Calculated properties

PBEsol run on B19 MoRh (Pmma), +1.2% uniaxial strain along [010] finished: lattice constant a = 4.370 Å, lattice constant b = 2.754 Å, lattice constant c = 4.767 Å, density = 11.51 g/cm³, mean distance to the nearest neighbour = 2.685 Å, shortest distance from Rh to its first shell of neighbours = 2.685 Å
r2SCAN run on Pb3O4 (Pbam), -1.5% equibiaxial strain in (100) finished: lattice constant a = 7.008 Å, lattice constant b = 9.798 Å, lattice constant c = 3.398 Å, density = 9.759 g/cm³, mean distance to the nearest neighbour = 2.216 Å, shortest distance from O to its first shell of neighbours = 2.157 Å; vs experiment: unstrained Pb3O4 (minium, P42/mbc): density = 9.1 g/cm³ (given as specific gravity)
HSE06+D3 run on VSeBr (P21/m) finished: lattice constant a = 6.329 Å, lattice constant b = 3.638 Å, lattice constant c = 6.134 Å, density = 4.934 g/cm³, mean distance to the nearest neighbour = 2.480 Å, β of the conventional cell = 89.93 °
PBEsol run on KLaPbF6 (P3) finished: lattice constant a = 6.497 Å, lattice constant c = 3.774 Å, density = 6.008 g/cm³, mean distance to the nearest neighbour = 2.470 Å
r2SCAN run on BaSi2 (P6/mmm) finished: lattice constant a = 4.118 Å, lattice constant c = 5.116 Å, density = 4.277 g/cm³, mean distance to the nearest neighbour = 2.749 Å, shortest distance from Ba to its first shell of neighbours = 3.492 Å, longest distance from Ba to its first shell of neighbours = 3.492 Å; vs experiment: a = 4.39, c = 4.83 Å (diffraction); BaSi2 (orthorhombic BaSi2 type, Pnma): density = 3.68 g/cm³
r2SCAN run on In7N2P4As (R3m), uniaxial [11-20] strain of -2.25% finished: lattice constant a = 4.020 Å, lattice constant c = 69.63 Å, density = 5.355 g/cm³, mean distance to the nearest neighbour = 2.388 Å, shortest distance from P to its first shell of neighbours = 2.493 Å, longest distance from P to its first shell of neighbours = 2.549 Å
r2SCAN run on GaBP2 (P-4m2) finished: lattice constant a = 3.488 Å, lattice constant c = 5.143 Å, density = 3.781 g/cm³, mean distance to the nearest neighbour = 2.113 Å, shortest distance from Ga to its first shell of neighbours = 2.292 Å, longest distance from Ga to its first shell of neighbours = 2.292 Å
r2SCAN run on TaPbSe2 (P-6m2) finished: lattice constant a = 3.472 Å, lattice constant c = 9.446 Å, density = 9.196 g/cm³, mean distance to the nearest neighbour = 2.715 Å, mean distance from Pb to its 2 nearest neighbours = 3.076 Å; vs experiment: a = 3.45, c = 9.35 Å (alpha phase, hexagonal, X-ray diffraction)
r2SCAN run on Na2HgSe2 (I4/mmm), +0.8% equibiaxial strain in (001) finished: lattice constant a = 4.277 Å, lattice constant c = 16.34 Å, density = 4.493 g/cm³, mean distance to the nearest neighbour = 2.672 Å, shortest distance from Na to its first shell of neighbours = 3.033 Å, longest distance from Na to its first shell of neighbours = 3.037 Å
r2SCAN run on BaAl2O4 (Ama2), -1% equibiaxial strain in (001) finished: lattice constant a = 8.720 Å, lattice constant b = 9.033 Å, lattice constant c = 5.215 Å, density = 4.128 g/cm³, mean distance to the nearest neighbour = 1.885 Å, shortest distance from O to its first shell of neighbours = 1.741 Å; vs experiment: unstrained BaAl2O4 (P63): density = 3.99 g/cm³
r2SCAN run on YZrSb (P4/nmm) finished: lattice constant a = 4.312 Å, lattice constant c = 8.238 Å, density = 6.547 g/cm³, mean distance to the nearest neighbour = 3.081 Å, mean distance from Sb to its 9 nearest neighbours = 3.105 Å
r2SCAN+D3(BJ) run on HgSbP (Cm), +1.6% uniaxial strain along [010] finished: lattice constant a = 6.384 Å, lattice constant b = 3.753 Å, lattice constant c = 7.348 Å, density = 6.976 g/cm³, mean distance to the nearest neighbour = 2.828 Å, shortest distance from Hg to its first shell of neighbours = 3.350 Å